Calculated properties

Within DFT (PBEsol), MgZnPI (space group P3m1) (+1.6% biaxial strain in the (0001) plane) is found to have an ε⊥ (normal to the (0001) plane) of -0.836 %.

monoclinic aluminum chloride (AlCl3) (space group C2/m) (under 4 GPa) was studied in r2SCAN meta-GGA, where its directionally averaged hole effective mass (harmonic mean) equals 1.285 m_0.

rhombohedral KYS2 (space group R-3m) ([11-20] axis strained uniaxially by +1%) was studied in r2SCAN meta-GGA, where its cell volume per atom equals 26.0 Å^3/atom. Experiment gives unstrained KYS2 (R-3m) a volume of 25.54 Å³/atom (293 K, diffraction).

cubic elpasolite cesium sodium yttrium fluoride was studied in WC, where its electron effective mass m* equals 0.46 m_0.

monoclinic Pb3GeSi2N8 (space group Pm) was studied in DFT-LDA (remark: doubtful: it includes the strain energy of another functional's geometry), where its ΔHf equals 0.03 eV/atom.

hexagonal Cs2Zn3N2Te (space group P6/mmm) was studied in DFT (PBE), where its cell volume per atom equals 31.3 Å^3/atom.

Within DFT (PBE), RbKSn2O3 (space group R-3m) is found to have a cell volume per atom of 23.9 Å^3/atom.

Within DFT (PBE), tetragonal ordered Ba0.5Sr0.5O (space group P4/mmm) (under 6 GPa) is found to have a cell volume per atom of 19.0 Å^3/atom.

Within DFT (PBE), monoclinic CaLuAl4Ge4 (space group P2/m) (keeping the SrLuAl4Ge4 lattice) is found to have a N(E) within ~0.2 eV of EF of 0.218 states/eV per atom.

anduoite (ruthenium diarsenide) was studied in DFT (PBEsol) (remark: without LO-TO splitting), where its highest-frequency Γ mode without LO–TO splitting equals 305 cm⁻¹.

Within DFT-LDA, trigonal ScGe2SbSe5 (space group P3m1) is found to have an electron effective mass m* of 0.58 m_0.

Within DFT (PBE), trigonal ZrRe2O8 (space group P-3m1) (remark: doubtful: it includes the strain energy of another functional's geometry) is found to have a ΔHf of -2.03 eV/atom.

orthorhombic ordered NaBiTe1.5Se0.5 (space group Imm2) was studied in MACE-MPA-0 (machine-learned potential) (remark: without LO-TO splitting), where its highest-frequency Γ mode without LO–TO splitting equals 154 cm⁻¹.

tetragonal PbGeC2 (space group P-4m2) was studied in PET-OMat-S (machine-learned potential), where its lowest zone-centre optic mode frequency (negative when imaginary) equals 132.1 cm⁻¹.

rhombohedral InBPSb (space group R3m) was studied in DFT (PBEsol), where its a-axis length equals 3.904 Å, its lattice parameter c equals 19.59 Å, its mass density equals 5.365 g cm⁻³ and its mean nearest-neighbour distance equals 2.189 Å.

Within rVV10, monoclinic SnPt2WS8 (space group Cm) is found to have a calculated bandgap energy of 0.00 eV.

Within r2SCAN meta-GGA, a sheet of Sn2SSe3 (remark: doubtful) is found to have an ionization energy of 6.29 eV.

Within PET-OMat-S (machine-learned potential), NbAsI (space group Cm) (-4.5% uniaxial strain along [100]) is found to have a cell volume per atom of 27.4 Å^3/atom.

Within r2SCAN+rVV10, tetragonal MgGeSi2P4 (space group I-4) is found to have a calculated bandgap energy of 0.00 eV.

Within PET-OMat-S (machine-learned potential), Sn2Sb2Se5 (space group Cm) is found to have a cell volume per atom of 29.3 Å^3/atom.

tetragonal hafnium germanate (HfGeO4) (space group P-42_1m) (+2.4% biaxial strain parallel to (001), zero out-of-plane strain) was studied in PW91, where its calculated bandgap energy equals 2.02 eV.

Within DFT (PBEsol), orthorhombic ordered In0.5Al0.5As0.5P0.5 (space group Pmm2) is found to have a B0 of 70 GPa.

Within HSE06 hybrid DFT, In3P2As (space group C2221) (remark: doubtful: it includes the strain energy of another functional's geometry) is found to have a total energy with respect to the I-4m2-ordered phase of -1.445 meV per atom.

tetragonal lead-tin yellow type I (Pb2SnO4) (space group P4_2/mbc) ((100) biaxial strain, ε = -1.2%) was studied in PBEsol0, where its calculated bandgap energy equals 3.83 eV.

monoclinic ordered ZrS1.25Te0.75 (space group Pm) was studied in SevenNet-0 (machine-learned potential) (remark: doubtful: it includes the strain energy of another functional's geometry), where its ΔHf equals -1.26 eV/atom.

Within r2SCAN meta-GGA, rhombohedral Zr3CN (space group R-3) ([0001] axis strained uniaxially by +1.6%) is found to have a cell volume per atom of 15.1 Å^3/atom.

Within MACE-MPA-0 (machine-learned potential), Mn2AlSb (space group P21) is found to have a cell volume per atom of 15.2 Å^3/atom.

Within DFT-LDA, tetragonal ordered In0.5Ga0.25Al0.25Sb (space group P-4m2) is found to have a lowest zone-centre optic mode frequency (negative when imaginary) of 38.90 cm⁻¹.

orthorhombic Ba3Ti2SnO9 (space group Pmm2) ([010] axis strained uniaxially by +3%) was studied in DFT (PBEsol), where its a-axis length equals 3.993 Å, its cell length b equals 12.37 Å, its lattice parameter c equals 4.045 Å, its mass density equals 6.402 g cm⁻³, its mean nearest-neighbour distance equals 2.123 Å and its smallest first-neighbour distance of tin equals 1.997 Å.

bismuthinite (Bi2S3) (space group Pnma) (+2.4% biaxial strain in the (001) plane) was studied in r2SCAN+D3(BJ), where its cell volume per atom equals 25.8 Å^3/atom. As measured, unstrained Bi2S3 (Pnma) has a volume of 25.36 Å³/atom (diffraction).

Within mBJ, BaCaHf2O6 (space group P4/mmm) (on the lattice of BaCaTi2O6) is found to have an electron effective mass m* of 0.52 m_0.

Within r2SCAN meta-GGA, tetragonal Ni3Cu3Al2 (space group P-4m2) (remark: doubtful: it includes the strain energy of another functional's geometry) is found to have a ΔHf of -0.34 eV/atom.